CBr$_3$F$_3$Ge (C2/m, No. 12) was studied in HSEsol, where its calculated band-gap energy equals 4.8 eV.
Within HSE06 hybrid DFT, Hg$_3$STe$_2$ (P3m1, No. 156) (cell parameters taken from Cd$_3$STe$_2$) is found to have a calculated band-gap energy of 0.0 eV.
Within r2SCANh, ZnMnF$_4$ (P2$_1$2$_1$2, No. 18) is found to have a calculated band-gap energy of 3.2 eV.
SnAl$_3$IrY$_3$Ge (P-6, No. 174) (ε_[11-20] = +0.75%, uniaxial) was studied in HSE06 hybrid DFT, where its calculated band-gap energy equals 0.0 eV.
Within HISS+SOC, Ga$_2$Ni$_3$Sc (P6$_3$/mmc, No. 194) (ε_[0001] = -1%, uniaxial) is found to have a calculated band-gap energy of 0.0 eV.
Bi$_4$Zn$_2$Sr$_2$CaBa (Cm, No. 8) (+3% biaxial strain parallel to (001)) was studied in mTASK, where its calculated band-gap energy equals 0.7 eV.
ZrTiPd2Cu2Al2 (P-4m2) (+0.75% uniaxial strain along [001]) was studied in HSE06 hybrid DFT, where its calculated band-gap energy equals 0.0 eV.
Within r2SCAN meta-GGA, Al$_2$CoIr$_2$MnZr$_2$ (P-4m2, No. 115) is found to have a calculated band-gap energy of 0.0 eV.
Within HSE06 hybrid DFT, Zn$_2$NiSc$_3$ (P-3m1, No. 164) (pressure: 12 GPa) is found to have a calculated band-gap energy of 0.0 eV.
Within HSE06+D3, C$_6$H$_4$F$_4$Br$_2$P$_2$ (P-1, No. 2) is found to have a calculated band-gap energy of 3.7 eV.
Within HSE12, PbCu$_2$GeS$_2$Se$_2$ (C2, No. 5) (cell parameters taken from Cu$_2$CdGeS$_2$Se$_2$) is found to have a calculated band-gap energy of 1.5 eV.
Within r2SCANh, ZnPb$_5$S$_3$Te$_3$ (P3m1, No. 156) (cell parameters taken from Pb$_5$CdS$_3$Te$_3$) is found to have a calculated band-gap energy of 1.2 eV.
CsCrAs2S7 (C2) was studied in HSE06 hybrid DFT (remark: not the ground state), where its calculated band-gap energy equals 2.5 eV.
Within HSE06+D3(BJ), C$_8$H$_8$P$_2$Se$_2$ (C2/c, No. 15) (pressure: 3 GPa) (remark: doubtful: the k-mesh, or the interpolation on it, may be too coarse) is found to have a calculated band-gap energy of 0.0 eV.
Al$_5$Ti$_4$Pt (P4/m, No. 83) was studied in LAK, where its calculated band-gap energy equals 0.0 eV.
YAl (Cmcm) was studied in HSE06 hybrid DFT (remark: doubtful: it relaxed to a cell whose proportions differ from the given one's by over 8%), where its calculated band-gap energy equals 0.0 eV.
Within r2SCAN0, W$_2$SnO$_8$ (P-3m1, No. 164) is found to have a calculated band-gap energy of 6.9 eV.
Cd$_2$Hg$_3$S$_5$ (R3m, No. 160) (cell parameters taken from Hg$_3$Zn$_2$S$_5$) was studied in rMS-RPBEl, where its calculated band-gap energy equals 0.3 eV.
Al$_2$PdIr$_2$MnTi$_2$ (P-4m2, No. 115) was studied in HSE06 hybrid DFT, where its calculated band-gap energy equals 0.0 eV.
Within r2SCAN meta-GGA, TiMn$_2$S$_4$ (Cm, No. 8) (+1.6% biaxial strain parallel to (001)) is found to have a calculated band-gap energy of 0.0 eV.
americium oxychloride (P4/nmm, No. 129) (ε_[110] = +0.75%, uniaxial) was studied in HSE06 hybrid DFT (remark: doubtful), where its calculated band-gap energy equals 2.3 eV.
C$_4$H$_{10}$Se (P1, No. 1) (+1.5% biaxial strain parallel to (010)) was studied in r2SCAN meta-GGA, where its calculated band-gap energy equals 4.0 eV.
Lu$_2$Ba$_2$O$_5$ (P4/mmm, No. 123) (pressure: 20 GPa) was studied in SCAN, where its calculated band-gap energy equals 2.0 eV.
Within r2SCAN meta-GGA, Ca4HfPtO8 (P2/m) is found to have a calculated band-gap energy of 1.6 eV.
Sc4Se (Cmce) was studied in DFT (PBEsol), where its calculated band-gap energy equals 0.0 eV.
Within r2SCAN meta-GGA, ilmenite-type MgGeO3 (R-3) is found to have a calculated band-gap energy of 4.8 eV. In experiments on MgGeO3 (Pbca), the optical gap is 5.68 eV (polycrystal, 295 K, diffuse reflectance).
SnPb$_3$S$_4$ (C2/c, No. 15) (ε_[001] = -1.5%, uniaxial) was studied in HSE06 hybrid DFT, where its calculated band-gap energy equals 0.4 eV.
C$_6$H$_6$N$_2$OS$_2$ (P2$_1$, No. 4) was studied in r2SCAN+D3(BJ), where its calculated band-gap energy equals 1.9 eV.
PtPd4Zn5 (P4/mmm) was studied in HSE06 hybrid DFT, where its calculated band-gap energy equals 0.0 eV.
Within HSE06 hybrid DFT, Ba2SrSn2O7 (I4/mmm) (at 10 GPa) is found to have a calculated band-gap energy of 4.6 eV.
tetragonal scheelite BiVO4 (I41/a) was studied in TASK, where its calculated band-gap energy equals 2.8 eV.
MgSrSCl$_2$ (P2/m, No. 10) was studied in DFT-LDA, where its calculated band-gap energy equals 2.8 eV.